At the r²SCAN+rVV10 level, CsAlGe₃O₈ in P1̄ shows a calculated direct band gap of 4.23 eV.
According to HSE06, Ba$_{2}$ThTe$_{4}$ in Cmmm has a calculated energy band gap of 2.29 eV.
According to GGA-PBEsol, SmAu₂Ge₂ in I4/mmm has a volume of 19.7 Å³ per atom.
At the r²SCAN level, AgMnTe$_{2}$ in I-42d shows a volumetric mass density of 5.63 g/cm3, a decomposition energy (negative if stable) of 64 meV atom⁻¹, a cohesive energy of 2.93 eV atom⁻¹ and a D(E$_{F}$) of 0.43 per eV per atom.
At the r²SCAN+rVV10 level, ZnCN$_{2}$ in P3$_{1}$21 shows a net magnetization of 0.00 μB per atom.
According to r²SCAN+rVV10, breithauptite (NiSb) has a volume of 16.9 Å³ per atom. When it is measured, the volume is 17.28 Å³/atom (diffraction).
According to r²SCAN, Na$_{2}$HgSnSe$_{4}$ in Pmn2$_{1}$ has a volumetric mass density of 4.54 g/cm3, a decomposition energy (negative if stable) of 18 meV atom⁻¹ and a cohesive energy of 2.74 eV atom⁻¹.
According to diffusion Monte Carlo on cohesion (with LDA's fixed nodes, against r²SCAN+rVV10), NaSbSe$_{2}$ in P4$_{1}$2$_{1}$2 has a DMC correction to the cohesive energy of -0.16 eV atom⁻¹.
According to r²SCAN, Ba$_{2}$AuAlSi$_{2}$ in P-6m2 has a heat of formation of -0.56 eV atom⁻¹.
According to r²SCAN+U, Co2Sc3F15 in P2/m has a maximum on-site magnetic moment of 3.16 Bohr magnetons, a volume magnetization μ$_{0M}$ of 0.00 T and an energy by which FM order is favored over the best competing order of -69 meV per magnetic atom.
At the r²SCAN level, Cs$_{2}$LuInF$_{6}$ in Fm-3m shows a heat of formation of -3.29 eV atom⁻¹.
According to DD-r²SCANH, TiO2(B) in C2/m has a calculated energy band gap of 4.85 eV. In experiments on it, the band gap is 3.0 eV (TiO2 (B), n-type).
At the r²SCAN level, ordered Na$_{0.5}$Li$_{0.5}$CrF$_{3}$ in Pc shows a volume of 12.3 Å³ per atom.
At the r²SCAN+rVV10 level, NaBe$_{2}$F$_{5}$ in Cm shows a volumetric mass density of 2.57 g/cm3, a decomposition energy (negative if stable) of 73 meV atom⁻¹ and a cohesive energy of 5.01 eV atom⁻¹.
At the HSE06 level, LiBC in P6$_{3}$/mmc shows a volume of 7.5 Å³ per atom.
At the BEEF-vdW level, Be2VN3 in Cmc21 (compare: mixture) shows an energy of formation ΔE$_{f}$ at the BEEF-vdW level of -0.861 eV atom⁻¹, a standard deviation σ$_{BEEF}$ of the formation energy E$_{f}$ of 0.255 eV atom⁻¹, a spread of ΔE = E − E(competing-phase mixture) of 96 meV atom⁻¹ and an ensemble fraction with E < E(competing-phase mixture) of 26 %.
At the r²SCAN level, Mn$_{2}$Se$_{3}$ in P-6m2 shows a net magnetization of 1.60 μB per atom.
According to r²SCAN, RuSi$_{4}$P$_{4}$ in P1 has an ε(0) of 16.4.
At the r²SCAN level, K$_{3}$NaOs$_{2}$O$_{9}$ in P6$_{3}$/mmc (remark: the magnetic order is undecided) shows a net magnetization of 0.13 μB per atom.
At the r²SCAN level, UMgGa in P-62m shows a volumetric mass density of 7.97 g/cm3, a decomposition energy (negative if stable) of 46 meV atom⁻¹, a cohesive energy of 3.49 eV atom⁻¹ and a D(E$_{F}$) of 0.12 per eV per atom.
According to r²SCAN+U+rVV10 fit to orders, Mg$_{3}$NiO$_{4}$ in Pm-3m (transition: Néel) has a Curie–Weiss temperature Θ$_{CW}$ from exchange parameters fitted to magnetic orderings of -584 K, a spin-wave bandwidth from exchange constants fitted to magnetic orderings of 129 meV and a spin-wave velocity (total-energy mapping) of 47.1 km/s.
According to HSE06, Li3OF in Cmcm has a calculated energy band gap of 5.81 eV.
At the r²SCAN level, LiCrGe$_{2}$O$_{6}$ in C2/c shows a heat of formation of -2.04 eV atom⁻¹.
According to r²SCAN, Pr$_{3}$MgBi$_{5}$ in P6$_{3}$/mcm has an incompressibility of 56 GPa.
According to r²SCAN, ordered BSe$_{0.25}$S$_{0.75}$ in P-3m1 has a net magnetization of 0.00 μB per atom.
According to GGA-PBE, Ba$_{2}$PdO$_{2}$F$_{2}$ in I4/mmm has a volume of 17.8 Å³ per atom. In experiments on it, the volume is 17.19 Å³/atom (diffraction).
According to r²SCAN, LuPdP in P-62m has a net magnetization of 0.00 μB per atom.
According to r²SCAN+rVV10, ZnMnS$_{2}$ in Pna2$_{1}$ has a volume of 20.3 Å³ per atom.
At the r²SCAN+rVV10 level, 3R-LaCuO$_{2}$ shows a heat of formation of -2.50 eV atom⁻¹.
According to HSE06, Rb2GeH6 in Fm-3m has a calculated energy band gap of 2.16 eV.
According to r²SCAN, Sc$_{2}$TiRh$_{5}$B$_{2}$ in P4/mbm has a net magnetization of 0.00 μB per atom.
According to r²SCAN, MgPdAl$_{2}$ in Cmcm has a heat of formation of -0.54 eV atom⁻¹.